First-principles data

Within PET-OMat-S (machine-learned potential), rhombohedral Ag3Au3Sb2 [R3m] (remark: without LO-TO splitting) is found to have a highest optical phonon frequency at Γ of 118 1/cm.
Within GLLB-SC, rhombohedral ordered In0.5Ga0.5P0.5As0.5 [R3m] (-2% (0001) biaxial strain) is found to have a calculated bandgap of 0.73 eV.
Within DFT (PBEsol), tetragonal C5SnN8 [I-4] (pressure: 9 GPa) is found to have an a of 6.446 Å, a c lattice constant of 5.527 Å, a D_calc of 4.206 g/cm³, an avg. NN distance rNN of 1.381 Å, a shortest bond length from Sn to its first coordination sphere of 2.014 Å and a distance from Sn to its farthest first-shell neighbor of 2.014 Å.
orthorhombic MnRu [Amm2] was studied in vdW-DF-C09, where its mean atomic volume equals 12.0 A^3/atom.
Within r2SCAN meta-GGA, ZrTi3Se8 [C222] is found to have a formation energy of -1.18 eV/atom.
rhombohedral Ta2Nb2WSi5 [R-3m] was studied in DFT (PBEsol), where its mean atomic volume equals 16.3 A^3/atom.
Within LAK, trigonal Hg2AsCl [P3m1] is found to have a D(E) averaged from about 0.2 eV below to about 0.2 eV above EF of 0.157 states/eV per atom.
rock-salt BaS [Fm-3m] was studied in r2SCAN meta-GGA (remark: without LO-TO splitting), where its highest optical phonon frequency at Γ equals 148 1/cm. Experiment gives BaS (Fm-3m) a highest zone-centre phonon of 150 cm⁻¹ (infrared reflection TO mode).